HP-Bi2O3: calculated and measured properties

Bulk modulus. Calculations give 52 GPa with r²SCAN+rVV10 and 42 GPa with DFT (r2SCAN). Experiment gives 32.8 GPa (equation of state from high-pressure diffraction).